Calculated properties

| compound | symmetry | functional | remark | formation energy [eV/atom] | lab value |
|---|---|---|---|---|---|
| HfSc2BaO6 | R32, rhombohedral | DFT-PBEsol | - | -3.30 | - |
| LiCl | F-43m | DFT (LDA) | - | -2.00 | LiCl (Fm-3m): formation enthalpy -408.5 kJ/mol (compiled standard enthalpy) |
| cadmium silicon phosphide | R3m, rhombohedral | AM05 | doubtful: it includes the strain energy of another functional's geometry | 0.00 | CdSiP2 (I-42d): formation enthalpy -108.8 kJ/mol |
| Mg5S4Se | R3m, rhombohedral | DFT-PBE | - | -1.38 | - |
| NbPb2LaO6 | P4/mmm, tetragonal | SevenNet-l3i5 (machine-learned potential) | - | -1.90 | - |
| Al2GaB2N5 | R3m, rhombohedral | DFT-PBEsol | - | -0.88 | - |
| Mo2WNb2 | R-3m, rhombohedral | DFT-PBEsol | - | -0.09 | - |
| Zn5MgS5Te | P3m1, trigonal | PW91 | doubtful: it includes the strain energy of another functional's geometry | -0.79 | - |
| CoNi2Fe2 | I4/mmm | DFT-PBE | - | -0.03 | - |
| Sn3SSeTe | P3m1, trigonal | PET-OMat-S (machine-learned potential) | - | -0.37 | - |
| Hg4Se3Te | P3m1, trigonal | DFT-PBEsol | - | -0.18 | - |
| Zn4HfLa2Ca | R-3m, rhombohedral | DFT-PBEsol | - | -0.16 | - |